Simulation summary

| crystal | symmetry | case | theory | volume [Å^3/atom] | measured |
|---|---|---|---|---|---|
| CuMnO₃ | #2 | - | HSE | 9.7 | - |
| LiYSiSe4 | P21 | - | r2SCAN+rVV10 | 24.5 | - |
| CdZn(OH)₄ | #7 | - | r2SCAN+D4 | 8.9 | - |
| K₂GeCl₆ | #87 | - | HSEsol | 25.6 | - |
| NaMnF₄ | #148 | - | GGA-PBE | 14.7 | NaMnF4 (P21/c): volume = 12.78 Å³/atom (diffraction) |
| CrOCl | Pmmn | - | r²SCAN | 16.5 | - |
| NaEuAs | P-62m | - | r²SCAN | 25.8 | - |
| Sc₃TiVSi₃ | #162 | - | GGA-PBE | 17.0 | - |
| ZnBeS₂ | #33 | - | GGA-PBE | 17.1 | - |
| VReBr₆ | #84 | - | r2SCAN+U+rVV10 | 28.8 | - |
| AgBiSCl₂ | #63 | - | GGA-PBE | 25.1 | volume = 24.02 Å³/atom (diffraction) |
| zinc-blende ZnSe | F-43m | - | r²SCAN | 22.7 | volume = 22.55 Å³/atom (diffraction) |
| BaHg₂Sn₂ | #139 | - | r²SCAN | 29.6 | - |
| LaNi5P3 | Cmcm | - | GGA-PBE | 13.7 | volume = 13.62 Å³/atom (diffraction) |
| NaBi3S5 | C2/m | - | GGA-PBE | 26.3 | - |
| SrCaS₂ | #129 | - | r2SCAN+rVV10 | 25.1 | - |
| KTlSe₂ | #122 | - | r²SCAN | 34.1 | - |
| IrPb | P63/mmc | - | r²SCAN | 21.0 | volume = 19.21 Å³/atom (diffraction) |
| LaCdAsO | #129 | - | GGA-PBE | 21.1 | - |
| Cs₃MnO₂(SeO₃) | #2 | - | r2SCAN+U | 21.9 | - |
| K₃Au₂F₉ | #12 | - | GGA-PBEsol | 18.4 | - |
| Sr₂GaOsO₆ | #65 | - | r²SCAN | 12.0 | - |
| Mn₂Ni₄ZnAl | #123 | - | r²SCAN | 11.9 | - |
| Lu₃TlB | #221 | - | r²SCAN | 23.3 | - |
| KNaLiP | #216 | - | r²SCAN | 20.6 | - |
| BaCa2Te3 | Cmcm | - | GGA-PBE | 37.3 | - |
| Zr₂Co | #140 | nonmagnetic calculation | r²SCAN | 18.4 | Zr2Co (I4/mcm): volume = 18.62 Å³/atom (diffraction) |
| CrNi₄Cu₂Al | #139 | - | GGA-PBE | 11.7 | - |
| Nb₃WO₈ | #1 | - | r²SCAN | 11.6 | - |
| LiBeB₃N₄ | #8 | - | r2SCANh | 9.7 | - |
| Tl₂TaF₆ | #216 | - | r²SCAN | 32.5 | - |
| Ti₂Si | #140 | - | GGA-PBE | 15.6 | - |